PBEsol predicts that LaYAl2O6 (space group I-42m) (1.5 GPa) has a theoretical smallest direct gap of 3.505 eV.
WC predicts that LaYO3 (space group P3m1) ((11-20) plane strained biaxially by -2.4%) has a theoretical smallest direct gap of 4.246 eV.
PBE+D3(BJ) gives Hf2ZrS6 (space group C2/m) ((001) plane strained biaxially by +3%) a theoretical smallest direct gap of 1.034 eV.
PBEsol predicts that NbO2 (space group I41/a) (remark: doubtful: the gap is so narrow that the bands may be crossed or inverted) has a theoretical smallest direct gap of 0.420 eV.
PBEsol0 gives SiC2 (space group P-3m1) ((0001) plane strained biaxially by -1%) a theoretical smallest direct gap of 3.526 eV.
In experiments on PbSe (Fm-3m), the smallest direct gap is 0.29 eV (rocksalt, 300 K, direct). HSE06 gives rock-salt PbSe (space group Fm-3m) a theoretical smallest direct gap of 0.660 eV.
vdW-DF-C09 predicts that MgCdZn8O10 (space group P3m1) (uniaxially strained by -1% along [1-100]) has a theoretical smallest direct gap of 0.296 eV.
r2SCAN+rVV10 predicts that cubic PbZrO3 (space group Pm-3m) (started as Pmmm) has a theoretical smallest direct gap of 2.845 eV.
B3LYP predicts that MgS (space group P63mc) ((0001) plane strained biaxially by -1%) has a theoretical smallest direct gap of 5.068 eV.
HSE03 gives MgSnV2O8 (space group Amm2) a theoretical smallest direct gap of 1.927 eV.
PBE predicts that ScAlO3 (space group I4/mcm) (3 GPa) has a theoretical smallest direct gap of 2.748 eV.
When unstrained CdSnO3 (ilmenite, R-3) is measured, the band gap is 3.07 eV. PBEsol+D3 gives rhombohedral CdSnO3 ((0001) plane strained biaxially by -1.5%) a theoretical smallest direct gap of 1.091 eV.
In experiments on MgTiO3 (R-3), the band gap is 3.7 eV (298 K). PBEsol gives LiNbO3-type MgTiO3 (space group R3c) a theoretical smallest direct gap of 3.568 eV.
LDA gives a sheet of PbTiBr6 (+3.2% uniaxial strain along a shortest lattice vector, other dimensions held) a theoretical smallest direct gap of 1.460 eV.
HSE06 predicts that scheelite-type KTcO4 (space group I41/a) (12 GPa) has a theoretical smallest direct gap of 4.430 eV.
Experimentally, unstrained YN (Fm-3m) has a smallest direct gap of 1.45 eV (powder, optical absorption edge). PBE0 gives B1 YN ((001) plane strained biaxially by +0.8%) a theoretical smallest direct gap of 2.312 eV.
HSE06@PBE predicts that ordered W0.75Mo0.25O3 (space group P4) ((001) plane strained biaxially by -1.5%) has a theoretical smallest direct gap of 2.487 eV.
r2SCAN gives SnSiGe2O8 (space group P-1) ((001) plane strained biaxially by -0.5%) a theoretical smallest direct gap of 2.710 eV.
r2SCAN gives AlB5P6 (space group P-62m) a theoretical smallest direct gap of 0.680 eV.
HSE06 predicts that SrSnHf2O6 (space group P4/mmm) (2 GPa) has a theoretical smallest direct gap of 4.127 eV.
When unstrained CuBr (cubic, F-43m) is measured, the band gap is 2.94 eV (293 K). GW (G₀W₀@LDA) predicts that γ-CuBr ((001) plane strained biaxially by +3%) has a theoretical smallest direct gap of 1.327 eV.
r2SCAN+rVV10 predicts that SnGeSi2O8 (space group C2) (uniaxially strained by -0.8% along [100]) has a theoretical smallest direct gap of 3.991 eV.
RPBE gives HfPtSe4 (space group P2/m) (remark: doubtful: the gap is so narrow that the bands may be crossed or inverted) a theoretical smallest direct gap of 0.622 eV.
HSE06@PBE gives Al2GeSiO7 (space group Cm) a theoretical smallest direct gap of 5.590 eV.
Experiment gives Ba2YInSe5 (Cmc21) a band gap of 2.31 eV (powder, diffuse reflectance). PBEsol predicts that Ba2YInSe5 (space group Cmc21) has a theoretical smallest direct gap of 1.060 eV.
PW91 predicts that SnC (space group P63mc) has a theoretical smallest direct gap of 0.675 eV.
HSE06@PBE gives Rb2TeCl3Br3 (space group R3m) (uniaxially strained by +4.5% along [11-20]) a theoretical smallest direct gap of 3.143 eV.
As measured, unstrained ZnSe0.5Te0.5 (alloy, F-43m) has a band gap of 2.12 eV. LDA predicts that ordered ZnSe0.5Te0.5 (space group P3m1) (applied [11-20]–[1-100] shear of +4.5%) (remark: doubtful: the gap is so narrow that the bands may be crossed or inverted) has a theoretical smallest direct gap of 0.112 eV.
In the lab, SiO2 (P42/mnm) shows an optical gap of 8.75 eV (single crystal, 290 K, optical absorption threshold). PBE gives SiO2 (space group P6222) a theoretical smallest direct gap of 5.642 eV.
r2SCAN gives ZrGeSi2O8 (space group C2/m) (ε_biax = +2.4% in the (001) plane, all other strains zero) a theoretical smallest direct gap of 3.413 eV.
LDA predicts that ordered Sc0.5Al0.5N (space group C2/m) (ε_biax = +1.6% in the (010) plane, all other strains zero) has a theoretical smallest direct gap of 1.590 eV.
HSE06 gives PbCdTe2 (space group P3m1) (0.5 GPa) a theoretical smallest direct gap of 1.905 eV.